1. PtAu in R-3m, neutral Au-on-Pt antisite, 32-atom cell, Au-rich: r2SCAN E_f 0.07 eV
2. ordered Cd0.5Zn0.5Se in P3m1: HSE06 calculated widest gap in the density of states around EF 1.738 eV, calculated electronic gap between occupied and empty levels 1.738 eV [measured: Cd0.5Zn0.5Se (alloy, F-43m): band gap = 2.1 eV (experimental value quoted from Adachi's 2009 compilation)]
3. GeSc2Se2Te2 in Imm2: optB88-vdW (remark: doubtful: it includes the strain energy of another functional's geometry) formation energy -1.04 eV atom⁻¹
4. PdNiIn3(11-20) surface in P3m1, 4.4 Å film: PBEsol mean NN distance 2.670 Å, slab thickness d between the centres of the outermost atoms 2.668 Å, shortest interatomic distance 2.641 Å